Simulation summary

compound & symmetry & system & experiment & theory & remark & result \\
\hline
CH7P7O4 & Pc & - & - & HSEsol & - & electron effective mass 2.38 m_e \\
BaLa$_{3}$Te$_{4}$ & Cmmm & - & - & r2SCAN meta-GGA & - & mass density 6.118 g/cm^3; average nearest-neighbor distance 3.267 Å; a-axis lattice constant 9.388 Å; cell length b 13.22 Å; unit cell dimension c 4.656 Å; mean bond length between the Ba site and its 6 nearest neighbours 3.383 Å \\
La$_{4}$Ag$_{2}$PbGa & R$\bar{3}$m & - & - & PET-OMat-S (machine-learned potential) & - & lowest optical phonon frequency at Γ (imaginary shown as negative) 33.80 cm⁻¹ \\
PtNb2Se6 & C2/m & - & - & r2SCAN+D3(BJ) & - & density of electronic states g(E) within roughly 0.2 eV on either side of the Fermi level 0.174 states/eV per atom \\
MnTiF$_{6}$ & Fm$\bar{3}$m & (111) in-plane biaxial strain of -0.5% & - & DFT (PBEsol) & doubtful & electron effective mass 2.51 m_e \\
SrNbNO$_{2}$ & P4mm & - & SrNbNO2 (perovskite, I4/mcm): band gap 1.8 eV (powder, UV-vis diffuse reflectance spectroscopy) & MS2 & - & theoretical E$_{g}$ (direct) 1.681 eV \\
BaLaAlS$_{4}$ & P2$_{1}$/m & - & - & TM & doubtful: it includes the strain energy of another functional's geometry & enthalpy of formation -1.97 eV per atom \\
VRh$_{8}$ & I4/mmm & - & - & HSE06 hybrid DFT & - & density of electronic states g(E) within roughly 0.2 eV on either side of the Fermi level 0.704 states/eV per atom \\
Ti4S2Se5Te & P3m1 & on the lattice of Zr4S2Se5Te & - & PBEsol+DMFT & - & theoretical band gap 0.00 eV \\
Co$_{2}$Fe$_{3}$Ni$_{2}$ & R3m & lattice fixed to that of Co$_{2}$Pd$_{3}$Ni$_{2}$ & - & r2SCAN meta-GGA & - & density of electronic states g(E) within roughly 0.2 eV on either side of the Fermi level 1.063 states/eV per atom; spin polarization near E$_{F}$ -73.70 %; maximum spin magnetic moment on a single atom 3.080 Bohr magnetons \\
MnCo2Pt8 & C2/m & -3% biaxial strain in the (100) plane, other dimensions held & - & PET-OMat-S (machine-learned potential) & - & strain energy E$_{s}$ 34.70 meV/atom; mean in-plane stress σ$_{∥}$ (positive = tensile) -13.44 GPa \\
In$_{2}$CS & I$\bar{4}$2d & - & - & r2SCAN meta-GGA & - & mean atomic volume 20.8 A^3/atom \\
PbHg$_{4}$S$_{5}$ & I4/mmm & under 2 GPa & - & PET-OMat-S (machine-learned potential) & - & mean atomic volume 22.1 A^3/atom \\
Ag$_{2}$F$_{3}$ & R$\bar{3}$c & starting from the R$\bar{3}$ structure & - & DFT (PBEsol) & - & mean atomic volume 14.2 A^3/atom \\
Tl2MoBr5I & I4mm & - & - & AM05 & - & density of electronic states g(E) within roughly 0.2 eV on either side of the Fermi level 0.597 states/eV per atom; spin polarization near E$_{F}$ 100 %; maximum spin magnetic moment on a single atom 1.700 Bohr magnetons \\
TiCo$_{5}$ & Cm & - & - & DFT (PBEsol) & without LO-TO splitting & highest-frequency Γ mode without LO–TO splitting 293 cm⁻¹ \\
In$_{4}$P$_{2}$NSb & Pmm2 & - & - & r2SCAN meta-GGA & - & Hill shear modulus 32.04 GPa; VRH Young's modulus 83.04 GPa; Hill-averaged Poisson ratio 0.296; empirical Vickers hardness estimate 4.838 GPa; longitudinal acoustic velocity (polycrystalline average) 4.471 km/s; v$_{t}$ (polycrystal) 2.407 km/s \\
Nb5W4 & I4/mmm & -1.5% biaxial strain in the (001) plane, other dimensions held & - & BLYP & - & density of electronic states g(E) within roughly 0.2 eV on either side of the Fermi level 0.679 states/eV per atom \\
Ta$_{8}$N & P4$_{2}$/mnm & - & - & r2SCAN meta-GGA & - & enthalpy of formation -0.34 eV per atom \\
Cd$_{5}$ZnS$_{2}$Te$_{4}$ & Cm & - & - & Stillinger-Weber (force field) & - & incompressibility 51 GPa \\
CoAgCuAl & Pmmm & - & - & MACE-MPA-0 (machine-learned potential) & - & enthalpy of formation -0.01 eV per atom \\
Co$_{3}$Ir$_{2}$Si$_{5}$ & C2/m & - & - & r2SCAN meta-GGA & - & mean atomic volume 11.9 A^3/atom \\
La$_{6}$Al$_{2}$O & Fm$\bar{3}$m & - & - & TM & doubtful: it includes the strain energy of another functional's geometry & enthalpy of formation -0.75 eV per atom \\
MnNiZn6 & Fm-3m & - & - & r2SCAN meta-GGA & not the ground state & mass density 7.942 g/cm^3; average nearest-neighbor distance 2.654 Å; a-axis lattice constant 7.507 Å; mean bond length between the Ni site and its 12 nearest neighbours 2.654 Å \\
Ba2La2ZnW2O12 & R-3 & - & band gap 3.75 eV (powder, diffuse reflectance) & HSE06 hybrid DFT & - & theoretical band gap 4.81 eV \\
Fe$_{2}$AuPdNi$_{4}$ & P4/mmm & - & - & DFT (PBEsol) & - & mean atomic volume 12.1 A^3/atom \\
InRuO$_{3}$ & Pnma & lattice fixed to that of YRuO$_{3}$ & - & r2SCAN meta-GGA & - & magnetic moment per atom 0.20 μB/atom \\
SrAg$_{2}$GeS$_{3}$Se & P1 & - & - & HSE06 hybrid DFT & - & theoretical band gap 1.29 eV \\
Sr$_{2}$Pb$_{4}$I$_{11}$Br & Pm & - & - & r2SCAN+rVV10 & - & Hill shear modulus 6.65 GPa; VRH Young's modulus 17.12 GPa; Hill-averaged Poisson ratio 0.288 \\
Cd$_{5}$ZnSSe$_{5}$ & P3m1 & (0001) in-plane biaxial strain of -1% & - & HSE06 hybrid DFT & - & electron effective mass 0.13 m_e \\
Hf$_{2}$TiSe$_{6}$ & C2/m & uniaxial strain ε = +0.5% along [010] & - & HSE06+D3 & - & theoretical E$_{g}$ (direct) 0.750 eV; strain energy E$_{s}$ 0.196 meV/atom; uniaxial stress (+ tensile, − compressive) 0.579 GPa \\
LuTi3N4 & P63/mmc & - & - & MACE-MPA-0 (machine-learned potential) & - & lowest optical phonon frequency at Γ (imaginary shown as negative) 67.33 cm⁻¹ \\